compound & space group & case & functional & remark & result & experiment \\
\hline
TiCaH5 & Imma, no. 74 & - & DFT (r2SCAN) & - & total magnetic moment per atom 0.14 μ_B/atom & - \\
cesium copper tribromide (CsCuBr3) & P6_3/mmc, no. 194 & - & PBEsol+DMFT & - & maximum long-time d-shell magnetic moment in the paramagnetic phase 0.033 μB; instantaneous d-shell moment (maximum over sites) 0.303 μB; quasiparticle mass enhancement 1/Z 1.003 & - \\
Sn2ZnCdCs4 & C2/m, no. 12 & - & DFT (r2SCAN) & - & calculated direct gap Eg,dir 0.641 eV & - \\
Cu2Ag2Ni3 & I4mm, no. 107 & - & SevenNet-l3i5 (machine-learned potential) & - & lowest q = 0 optical phonon frequency ν_opt (minus sign if imaginary) 59.82 cm⁻¹ & - \\
PtVTi2 & Ama2, no. 40 & - & DFT (PBEsol) & - & heat of formation -0.62 eV per atom & - \\
CaBaSbH & P6_3mc, no. 186 & - & DFT (PBEsol) & without LO-TO splitting & highest phonon wavenumber at q = 0 (without LO–TO splitting) 898 cm⁻¹ & - \\
Ag4Ge2S4TeSe & Cm, no. 8 & -1% (001) biaxial strain & evGW0@r2SCAN & - & calculated direct gap Eg,dir 1.413 eV & - \\
Ni2CoHf3Si3 & P3m1, no. 156 & - & DFT (r2SCAN) & - & heat of formation -0.46 eV per atom & - \\
GaCd2CuS4 & I-42m, no. 121 & under uniaxial strain of -1% in the [001] direction & DFT (PBEsol) & - & volume per atom 21.4 A^3/atom & - \\
C8H10N2 & P2_1/c, no. 14 & - & HISS & - & effective mass of electrons 1.43 m_0 & - \\
NiRhRu4 & P3m1, no. 156 & at a pressure of 2.5 GPa & DFT (r2SCAN) & - & electronic DOS in a window of about ±0.2 eV centered on the Fermi energy 0.973 states/eV per atom & - \\
Al2Fe5Si & Fmmm, no. 69 & - & hybrid DFT (HSE06) & doubtful: it includes the strain energy of another functional's geometry & heat of formation 0.21 eV per atom & - \\
Pb5GeO8 & P-1, no. 2 & -2% (001) biaxial strain & rev-vdW-DF2 & doubtful & hole eff. mass (directional harmonic avg.) 1.643 m_0 & - \\
VNb3O8 & Pmmm, no. 47 & - & DFT (PBEsol) & doubtful & heat of formation -2.61 eV per atom & - \\
P2S2Se & R-3m, no. 166 & - & r2SCAN+D3(BJ) & - & effective mass of electrons 0.16 m_0 & - \\
Ni3PtFe2Re4 & P4mm, no. 99 & - & DFT-LDA & doubtful: it includes the strain energy of another functional's geometry & heat of formation 0.12 eV per atom & - \\
Ti6O & P-31m, no. 162 & - & MGGAC & - & electronic DOS in a window of about ±0.2 eV centered on the Fermi energy 0.616 states/eV per atom & - \\
C18H10Br2N2O4 & P2_1/c, no. 14 & at a pressure of 0.5 GPa & PET-MAD-S 1.6+D3(BJ) (machine-learned potential) & - & volume per atom 10.7 A^3/atom & C18H10Br2N2O4 (P21/c) at ambient pressure: volume 11.16 Å³/atom (300 K, diffraction) \\
Cu3Pt2 & R-3m, no. 166 & - & PET-OMat-S (machine-learned potential) & - & heat of formation -0.05 eV per atom & - \\
InNi3 & P6_3/mmc, no. 194 & under uniaxial strain of -0.8% in the [0001] direction & HSEsol & - & total magnetic moment per atom 0.40 μ_B/atom & - \\
RhCu2Al4 & Cmmm & - & DFT (PBEsol) & - & lowest q = 0 optical phonon frequency ν_opt (minus sign if imaginary) 98.85 cm⁻¹ & - \\
C10H4Br2N4S4 & P2_1/c, no. 14 & - & DD-RSH-CAM & - & calculated electronic band gap 2.82 eV & - \\
Al8PAs5Sb2 & R3m & -1% biaxial strain in the (11-20) plane & DFT (r2SCAN) & - & hole eff. mass (directional harmonic avg.) 0.294 m_0; E_strain 2.323 meV atom⁻¹; mean biaxial stress (tension positive) -1.546 GPa & - \\
Al6CuAg2 & Immm, no. 71 & - & MS0 & - & electronic DOS in a window of about ±0.2 eV centered on the Fermi energy 0.286 states/eV per atom & - \\
WPt5 & Amm2 & - & PET-OMat-S (machine-learned potential) & - & bulk modulus 252 GPa & - \\
CoIrTi2 & R-3m, no. 166 & - & BLYP & - & total magnetic moment per atom 0.00 μ_B/atom & - \\
Ru3Ir & P3m1 & - & optB88-vdW & - & calculated electronic band gap 0.00 eV & - \\
HfBaSb2O8 & C2/m, no. 12 & -0.75% (001) biaxial strain & LMBJ & - & calculated direct gap Eg,dir 4.995 eV & - \\
Zr4C2NO & R-3m & - & DFT (r2SCAN) & - & volume per atom 12.6 A^3/atom & - \\
RbIBr & Cm, no. 8 & - & DFT (PBEsol) & - & avg. NN distance at the Rb site (8 neighbors) 3.639 Å & - \\
Mn4VFeGe2N2 & I422 & - & DFT (PBEsol) & doubtful & volume per atom 10.6 A^3/atom & - \\
CdAl2O4 & Imma & +4.5% biaxial strain in the (001) plane & DFT (r2SCAN) & - & volume per atom 11.1 A^3/atom & - \\